Computed values

Compound	Symmetry	measured	Theory	V/N [Å³ per atom]
zinc-blende CdSe	F-43m	CdSe (P63mc): volume 28.05 Å³/atom (diffraction)	rVV10	30